According to r2SCAN+rVV10, In2Te2S (space group C2/m) (remark: has imaginary modes; without LO-TO splitting) has a highest zone-center phonon of 376 cm⁻¹. At the r2SCAN+rVV10 level, TeO2 (space group Pmc21) (remark: has imaginary modes; without LO-TO splitting) shows a highest zone-center phonon of 790 cm⁻¹. Measurements on TeO2 (P43212) find a highest zone-centre phonon of 786 cm⁻¹ (single crystal, 85 K, Raman scattering).